{"compound": "Li2GeO3 (lithium metagermanate)", "space_group": "Cmc21", "method": "DFT (r2SCAN)", "optical permittivity ε_opt": 2.86, "lowest optical phonon frequency at Γ [cm⁻¹]": 155, "wavenumber of the highest vibrational mode at the Brillouin zone center with TO–LO splitting [cm⁻¹]": 903, "average polar-mode frequency ⟨ω⟩ [cm⁻¹]": 407}
{"compound": "TeO2", "space_group": "P-421m", "method": "DFT (r2SCAN)", "optical permittivity ε_opt": 4.01, "lowest optical phonon frequency at Γ [cm⁻¹]": 98, "wavenumber of the highest vibrational mode at the Brillouin zone center with TO–LO splitting [cm⁻¹]": 811, "measured": "TeO2 (alpha, tetragonal paratellurite, P41212): electronic permittivity = 5.38 (single crystal, along c, 300 K, FT-IR reflectance)"}
{"compound": "Ta3O7F", "space_group": "Cmm2", "method": "DFT (r2SCAN)", "optical permittivity ε_opt": 5.01}
{"compound": "Al2ZnSiP4", "space_group": "Pmc21", "method": "DFT (r2SCAN)", "optical permittivity ε_opt": 8.38}
{"compound": "SnBeF4", "space_group": "P21/m", "method": "DFT (r2SCAN)", "optical permittivity ε_opt": 2.52, "lowest optical phonon frequency at Γ [cm⁻¹]": 51, "wavenumber of the highest vibrational mode at the Brillouin zone center with TO–LO splitting [cm⁻¹]": 921}
{"compound": "PbLu2S4", "space_group": "Pnma", "method": "DFT (r2SCAN)", "optical permittivity ε_opt": 7.31, "lowest optical phonon frequency at Γ [cm⁻¹]": 17, "wavenumber of the highest vibrational mode at the Brillouin zone center with TO–LO splitting [cm⁻¹]": 345, "average polar-mode frequency ⟨ω⟩ [cm⁻¹]": 25}
{"compound": "ordered Hf0.5Ti0.5O2", "space_group": "Pnc2", "method": "DFT (r2SCAN)", "optical permittivity ε_opt": 5.27, "lowest optical phonon frequency at Γ [cm⁻¹]": 112, "wavenumber of the highest vibrational mode at the Brillouin zone center with TO–LO splitting [cm⁻¹]": 813, "average polar-mode frequency ⟨ω⟩ [cm⁻¹]": 200}
{"compound": "NaAs4O6Br", "space_group": "C2/m", "method": "DFT (r2SCAN)", "optical permittivity ε_opt": 3.79}
{"compound": "ferroelectric lithium metaniobate", "space_group": "R3c", "method": "DFT (r2SCAN)", "optical permittivity ε_opt": 4.90, "lowest optical phonon frequency [cm⁻¹]": 156, "wavenumber of the highest vibrational mode at the Brillouin zone center with TO–LO splitting [cm⁻¹]": 889, "vibrational frequency of lithium moving in phase with its own copies [cm⁻¹]": 342, "measured": "electronic permittivity = 4.5 (single crystal, at 1060 nm, square of refractive index at 1.06 um)"}
{"compound": "ordered Rb0.5Li0.5Br", "space_group": "Cmc21", "method": "DFT (r2SCAN)", "optical permittivity ε_opt": 2.59, "lowest optical phonon frequency at Γ [cm⁻¹]": 21, "wavenumber of the highest vibrational mode at the Brillouin zone center with TO–LO splitting [cm⁻¹]": 358, "average polar-mode frequency ⟨ω⟩ [cm⁻¹]": 27}
{"compound": "Ba2TiSnO6", "space_group": "Fm-3m", "method": "DFT (r2SCAN)", "optical permittivity ε_opt": 4.87, "lowest optical phonon frequency at Γ [cm⁻¹]": 127, "wavenumber of the highest vibrational mode at the Brillouin zone center with TO–LO splitting [cm⁻¹]": 755}
{"compound": "K3Zn2F7", "space_group": "I4/mmm", "method": "DFT (r2SCAN)", "optical permittivity ε_opt": 2.16, "lowest optical phonon frequency at Γ [cm⁻¹]": 65, "wavenumber of the highest vibrational mode at the Brillouin zone center with TO–LO splitting [cm⁻¹]": 484}
{"compound": "WNbInO6", "space_group": "Imma", "method": "DFT (r2SCAN)", "optical permittivity ε_opt": 5.95, "lowest optical phonon frequency at Γ [cm⁻¹]": -175, "wavenumber of the highest vibrational mode at the Brillouin zone center with TO–LO splitting [cm⁻¹]": 958}
{"compound": "PbLaO2Cl", "space_group": "I4mm", "method": "DFT (r2SCAN)", "optical permittivity ε_opt": 4.33, "lowest optical phonon frequency at Γ [cm⁻¹]": 84, "wavenumber of the highest vibrational mode at the Brillouin zone center with TO–LO splitting [cm⁻¹]": 512, "average polar-mode frequency ⟨ω⟩ [cm⁻¹]": 124}
{"compound": "Ir2In3CuS8", "space_group": "Imm2", "method": "DFT (r2SCAN)", "optical permittivity ε_opt": 9.29, "lowest optical phonon frequency [cm⁻¹]": 19, "wavenumber of the highest vibrational mode at the Brillouin zone center with TO–LO splitting [cm⁻¹]": 393, "largest principal refractive index": 3.13, "⟨Z*⟩(In) [e]": 3.25}
{"compound": "cubic BaZrO3", "space_group": "Pm-3m", "method": "DFT (r2SCAN)", "optical permittivity ε_opt": 4.48, "lowest optical phonon frequency at Γ [cm⁻¹]": 104, "wavenumber of the highest vibrational mode at the Brillouin zone center with TO–LO splitting [cm⁻¹]": 691, "average polar-mode frequency ⟨ω⟩ [cm⁻¹]": 126, "measured": "electronic permittivity = 4"}